DFT results

K2Hg(BrO3)2(NO3)2 (Pnnm) by r²SCAN => hole effective mass along the c axis 6.5 m0
Sc-Ga compound Sc3Ga2 (I4/mcm, tetragonal) by r²SCAN => cell volume per atom 20.3 Å3/atom [observed: volume = 20.35 Å³/atom (diffraction)]